Crystal & Space group & Theory & Volume [Å3/atom] & expt. \\
\hline
Sc$_{5}$Au$_{3}$Ag$_{2}$O$_{10}$ & C2/m, #12 & r²SCAN & 13.8 & - \\
BaFeO3 & I4/mmm & HSE & 12.5 & BaFeO3 (R3m): volume = 13.08 Å³/atom (293 K, diffraction) \\